Task: estimate the RPBE result for rutile chromium dioxide.
Answer: spin moment of Cr 1.80 μB

Q: What does r²SCANh give for MgO (Fm-3m)?
A: The TO phonon at Γ is 405 cm⁻¹.
Experiment gives it a zone-centre TO phonon of 401 cm⁻¹ (cubic).

Task: estimate the r²SCAN0 result for rock-salt ytterbium monosulfide (Fm-3m).
Answer: volume 23.1 Å³/atom
When it is measured, the volume is 22.87 Å³/atom (diffraction).

Task: estimate the RPBE result for CoCO3 (R-3c).
Answer: bulk modulus 98 GPa
In experiments on CoCO3 (R-3c), the bulk modulus is 125 GPa.

Q: What does HSE06+D3 give for CsDyCdSe3 (Cmcm)?
A: The volume is 29.6 Å³/atom.
Experimentally, CsDyCdSe3 (Cmcm) has a volume of 31.00 Å³/atom (153 K, diffraction).

Task: estimate the SCAN result for trippkeite copper(II) metaarsenite.
Answer: calculated band gap 1.98 eV

Task: estimate the vdW-DF3-opt2 result for CeNi2Al3 (P6/mmm).
Answer: energy of formation -0.60 eV/atom

Task: estimate the rev-vdW-DF2 result for B2 YIr.
Answer: volume 19.8 Å³/atom
Measurements on it find a volume of 19.65 Å³/atom (diffraction).

Task: estimate the PBEsol result for 3C-SiC (F-43m).
Answer: volume 10.3 Å³/atom
Experiment gives it a volume of 10.35 Å³/atom (diffraction).

Q: What does r²SCAN0 give for Li2MoO4 (R-3)?
A: The volume is 13.2 Å³/atom.
Measurements on it find a volume of 13.49 Å³/atom (150 K, diffraction).

Task: estimate the PBE0 result for sodium ditungstate (Na2W2O7) (Cmce).
Answer: volume 14.6 Å³/atom
Experimentally, it has a volume of 14.36 Å³/atom (diffraction).

Task: estimate the LAK result for spinel cadmium chromium sulfide.
Answer: lattice constant a 10.425 Å
When CdCr2S4 (Fd-3m) is measured, a = 10.21 Å (spinel).

Task: estimate the HSE06+D3 result for C16 Zr2Ni.
Answer: volume 17.3 Å³/atom
Experiment gives it a volume of 18.32 Å³/atom (diffraction).

Task: estimate the PBE result for K3Cu3Th2S7 (Cmcm).
Answer: lattice constant a 4.072 Å, lattice constant b 14.418 Å and lattice constant c 24.725 Å

Q: What does an optimally tuned hybrid with spin-orbit coupling give for zero-dimensional perovskite tetracesium lead hexabromide (R-3c) (r2SCAN+rVV10 optimized structure)?
A: The calculated band gap is 5.41 eV.
In the lab, it shows an optical gap of 3.94 eV (single crystal, 295 K, optical absorption).

Task: estimate the PBEsol result for GdAg2 (I4/mmm).
Answer: spin moment of Gd 7.00 μB